First-principles data

crystal & space group & case & expt. & theory & remark & result \\
\hline
In$_2$SeS & - & nanosheet & - & GGA-PBEsol & doubtful & E$_{vac}$ − E$_{CBM}$ 4.42 eV \\
MgZn$_3$O$_4$ (magnesium zinc oxide) & Amm2 & uniaxially strained by +2% along [100] & - & GGA-PBE & - & electron effective mass m* 0.22 m0 \\
MgZnW2O8 & P2 & -1.2% uniaxial strain along [001] & - & HSE06@PBE & - & computed band gap 4.96 eV \\
CuSbBr$_4$ & - & nanosheet & - & LDA & - & m$_h$* (harmonic average over directions) 0.900 m0 \\
TiO$_2$ (titanium oxide) & P3$_2$21 & +2.4% (11$\bar{2}$0) biaxial strain & unstrained TiO2 (P42/mnm): volume = 10.41 Å³/atom (diffraction) & GFN1-xTB (tight binding) & - & average volume per atom 17.4 Å^3/atom \\
Ag3Sn & P-6m2 & - & - & GGA-PBE & doubtful & electronic density of states near the Fermi level (within about 0.2 eV) 0.297 states/eV per atom; ⟨v$_F$⟩ 11.05 10⁵ m/s \\
Zr$_5$Te$_2$Se$_2$ & C2/m & -1% (100) biaxial strain & - & LDA & - & average volume per atom 22.0 Å^3/atom \\
Pb$_2$SnTiO$_6$ (lead tin titanium oxide) & Fm$\bar{3}$m & - & - & GGA-PBE & - & computed direct band gap 2.649 eV \\